DFT results

PbFCl-type lanthanum fluorosulfide by TPSSh => calculated Eg 2.11 eV; vs measured: optical gap = 2.8 eV (at an unstated temperature)
tetragonal BaO6PbTi2 (P4mm), m/n superlattice, m = 2, n = 2 by HSE06 => average volume per atom 12.7 A^3/atom
monoclinic AuFS (C2/m) by HSE06+D3(BJ) => density of states N(E) averaged over approximately EF ± 0.4 eV 0.393 states/eV per atom
monoclinic silver(II) oxide (C2/m) by vdW-DF-C09 => density of states N(E) averaged over approximately EF ± 0.4 eV 0.494 states/eV per atom
Fe2Co4ZnSi (P4/mmm), 1 + 1 superlattice by PBEsol+SOC => density of states N(E) averaged over approximately EF ± 0.4 eV 0.556 states/eV per atom, largest single-site spin moment (m_max) 2.739 μ_B, maximum absolute m_orb over all atomic sites 0.050 μ_B
Nb2Te2Se (C2/m) by PBEsol => average volume per atom 22.1 A^3/atom
bct tin (I4/mmm) by PBEsol => a-axis length 3.909 Å, c lattice constant 3.434 Å, mass per unit volume 7.512 g cm⁻³, avg. NN distance rNN 3.254 Å, mean bond length at the Sn site for 10-fold coordination 3.290 Å; vs measured: a = 3.182, c = 5.831 Å (diffraction); Sn (A5, I41/amd): density = 7.3 g/cm³ (298 K)
rhombohedral GeRu2Si (R-3m), m/n superlattice, m = 2, n = 2 by PBEsol => average volume per atom 12.9 A^3/atom
orthorhombic CoRhSiTi (Cmmm), m/n superlattice, m = 2, n = 2 by PBEsol => mean bond length at the Co site for 12-fold coordination 2.577 Å
AsCo2Te2, 2D form, two monolayers in the same orientation, tellurium above tellurium by PBEsol+DMFT => largest paramagnetic-state d-shell local moment at long times 0.099 μ_B, largest unscreened (instantaneous) d-shell local moment 1.348 μ_B, QP mass enhancement 1.264
Ca6Sn2O (P-3m1) by WC => calculated Eg 0.00 eV
tetragonal CoFeTa4 (I422) by EAM (force field) => elastic stiffness c44 52.36 GPa, Poisson's ratio (Hill) 0.356, polycrystalline longitudinal elastic wave velocity vl 3.881 km s⁻¹, isotropic aggregate VS 1.833 km s⁻¹, Debye temperature (elastic) 245.2 K
cadmium bromide, 2D form, 2L, θ = 180°, Br atop Br by HSE06@PBE => ionisation energy 7.97 eV
orthorhombic GaInZr2 (Cmmm) by MACE-MPA-0 (machine-learned potential) => average volume per atom 20.6 A^3/atom
hexagonal cerium(III) oxide by OFR2 => average volume per atom 14.9 A^3/atom; vs measured: Ce2O3 (P321): volume = 15.80 Å³/atom (diffraction)
tetragonal CPt3Sr (P4mm) by r2SCAN => calculated Eg 0.00 eV
trigonal dititanium carbide (P-3m1) by RPA@r2SCAN => formation energy per atom -0.64 eV atom⁻¹
rhombohedral C2CdN4Zn (R-3m), m/n superlattice, m = 1, n = 1 by HSE03 => strong optical absorption onset E_onset at 10 μm⁻¹ 4.995 eV, 589 nm reflectivity 12.93 %, RI at 589 nm 2.123, Im(ñ) at 589 nm 0.000, RI at 193 nm 2.082, Im(ñ) at 193 nm 1.186
tetragonal GeSe4Sn (I-4), m/n superlattice, m = 3, n = 3 by evGW@r2SCAN => strong optical absorption onset E_onset at 10 μm⁻¹ 3.281 eV, 589 nm reflectivity 20.64 %, RI at 589 nm 2.665, Im(ñ) at 589 nm 0.000, RI at 193 nm 2.002, Im(ñ) at 193 nm 2.143
hexagonal As2CuNa2Ni (P-6m2) by PBEsol => average volume per atom 19.7 A^3/atom
monoclinic lanthanum sulfide (P21/m) by PBEsol => mass per unit volume 4.769 g cm⁻³, avg. NN distance rNN 2.812 Å, a-axis length 7.847 Å, b 4.077 Å, c lattice constant 8.148 Å, lattice parameter β (conventional cell) 92.53 deg; vs measured: La2S3 (phase not stated): density = 4.91 g/cm³ (hexagonal)
CrFeIr6 (P4/mmm), 1 + 1 superlattice by PBEsol => total magnetic moment per atom 0.47 μB/atom
tetragonal TaTiW2 (P4/mmm), m/n superlattice, m = 1, n = 1 by r2SCAN => density of states N(E) averaged over approximately EF ± 0.4 eV 1.143 states/eV per atom
cubic HLaO (F-43m) by PBEsol => average volume per atom 14.8 A^3/atom
CrMoP2 (P-6m2), 2 + 2 superlattice by HSEsol => compression modulus 244 GPa
trigonal Ga2Pt4VZr (P-3m1), m/n superlattice, m = 2, n = 2 by HSE06 (remark: doubtful: it includes the strain energy of another functional's geometry) => formation energy per atom -0.86 eV atom⁻¹
CaMg2S3 (P-3m1) by HSE06 => average volume per atom 19.3 A^3/atom
rhombohedral Cs2LuScTe4 (R-3m), m/n superlattice, m = 2, n = 2 by r2SCAN => formation energy per atom -1.53 eV atom⁻¹
cubic CHf4 (Pm-3m) by PET-OMAD-S (machine-learned potential) => average volume per atom 18.4 A^3/atom
hexagonal AlMo4N2Ru (P-6m2), m/n superlattice, m = 2, n = 2 by AM05 (remark: doubtful: it includes the strain energy of another functional's geometry) => formation energy per atom -0.36 eV atom⁻¹
trigonal As4CrMo (P-3m1), m/n superlattice, m = 2, n = 2 by PBEsol+DMFT => largest paramagnetic-state d-shell local moment at long times 0.332 μ_B, largest unscreened (instantaneous) d-shell local moment 2.064 μ_B, QP mass enhancement 1.263
S2SnZn, 2D form, two stacked monolayers, same orientation, sulfur over hollow sites by TASK => density of states N(E) averaged over approximately EF ± 0.2 eV 0.217 states/eV per atom